DFT results

crystal & space group & system & theory & remark & bulk modulus [GPa] & measured \\
\hline
YGaN2 & P-4m2 & - & optB88-vdW & - & 127 & - \\
titanium niobium nitride (TiNb$_{2}$N$_{3}$) & P$\bar{6}$m2, #187 & - & DFT-r2SCAN & - & 309 & - \\
chalcopyrite LiGaTe$_{2}$ & - & 1 GPa & PET-OMAD-S (machine-learned potential) & - & 34 & - \\
indium aluminum nitride (InAl$_{2}$N$_{3}$) & P$\bar{3}$m1, #164 & - & DFT-PBEsol & - & 229 & - \\
Nb-Ru-Ti compound NbRu$_{2}$Ti & Fm$\bar{3}$m, #225 & - & PET-OMAD-S (machine-learned potential) & - & 225 & - \\
defect chalcopyrite HgAl$_{2}$Se$_{4}$ & - & - & DFT-PBEsol & - & 37 & bulk modulus = 66 GPa (defect chalcopyrite, second-order Birch-Murnaghan fit, high-pressure X-ray diffraction) \\
C1 Mo1 N2 Ti2 & I4/mmm & - & DFT-PBEsol & - & 316 & - \\
B1 BaTe & - & uniaxial [110] strain of +0.75% & DFT-PBEsol & - & 32 & unstrained BaTe (rock-salt, Fm-3m): bulk modulus = 30.5 GPa \\
Li3Cu & Pm-3m & - & DFT-r2SCAN & - & 27 & - \\
rock-salt ScP & Fm-3m & - & PET-OMAD-S (machine-learned potential) & - & 101 & - \\
Cr-W compound CrW & Pm$\bar{3}$m, #221 & - & PET-OMAD-S (machine-learned potential) & - & 274 & - \\
GaAl2N2As & I-4m2 & - & DFT-PBEsol & - & 132 & - \\
zincblende BP & F$\bar{4}$3m, #216 & [110], [001] shear strain component = +1.12% & DFT-PBEsol & - & 169 & unstrained BP (zinc blende, F-43m): bulk modulus = 173 GPa (elastic measurements) \\
zincblende InP & F$\bar{4}$3m, #216 & uniaxial [110] strain of -1.2% & DFT-PBEsol & - & 69 & unstrained InP (cubic, F-43m): bulk modulus = 71 GPa \\
vanadium molybdenum boride (VMo$_{2}$B$_{6}$) & R$\bar{3}$m, #166 & - & PET-OMAD-S (machine-learned potential) & - & 246 & - \\
AlCo2Ag & P4/mmm & - & DFT-PBEsol & - & 173 & - \\
Pt & Fm-3m & - & DFT-PBE & - & 253 & bulk modulus = 278.3 GPa (298 K, isothermal) \\
WSiN$_{2}$ & P3m1, #156 & - & PET-OMAD-S (machine-learned potential) & - & 273 & - \\
scandium titanium nitride (Sc$_{3}$TiN$_{4}$) & Pm$\bar{3}$m, #221 & - & DFT-PBEsol & - & 234 & - \\
antiperovskite Rb$_{3}$AuO & Pm$\bar{3}$m, #221 & - & DFT-PBEsol & - & 18 & - \\
Nb2As3P & Cm & - & DFT-PBEsol & - & 147 & - \\
zinc-blende AlAs & F-43m & at 6 GPa & DFT-PBEsol & - & 97 & AlAs (zincblende, F-43m) at ambient pressure: bulk modulus = 77 GPa \\
tetragonal PbTiO$_{3}$ & - & - & PET-OMAD-S (machine-learned potential) & - & 76 & bulk modulus = 82.4 GPa (tetragonal perovskite, Birch-Murnaghan fit, K0' assumed 4.0, X-ray diffraction compression) \\
tantalum niobium carbide (TaNbC$_{2}$) & P$\bar{6}$m2, #187 & - & PET-OMAD-S (machine-learned potential) & - & 265 & - \\
cadmium telluride (CdTe) & Cmc2$_{1}$, #36 & - & DFT-PBEsol & - & 41 & CdTe (F-43m): bulk modulus = 43.7 GPa \\
Ti-Al compound TiAl$_{2}$ & Fm$\bar{3}$m, #225 & - & PET-OMAD-S (machine-learned potential) & - & 68 & - \\
Heusler ScCu2In & Fm-3m & - & DFT-PBEsol & - & 111 & - \\
Mo3Ru2Al & P4/mmm & - & PET-OMat-S (machine-learned potential) & - & 227 & - \\
HfZrCAs & P3m1, #156 & - & SevenNet-l3i5 (machine-learned potential) & doubtful: it relaxed to a cell whose proportions differ from the given one's by over 8% & 170 & - \\
Mo2AsB & P-6m2 & - & PET-OMAD-S (machine-learned potential) & - & 222 & - \\
B2 CuPd & Pm$\bar{3}$m, #221 & - & DFT-PBEsol & - & 185 & - \\
zincblende AlP & - & - & DFT (LDA) & - & 90 & bulk modulus = 95 GPa \\